{"compound": "CsPO3", "space_group": "P-421c, #114", "method": "r²SCAN", "bulk modulus [GPa]": 23}
{"compound": "tin tantalum oxide SnTa2O6", "space_group": "P-31m, #162", "method": "r²SCAN", "volume [Å³/atom]": 14.1, "lab value": "SnTa2O6 (Cc): volume = 12.85 Å³/atom (diffraction)"}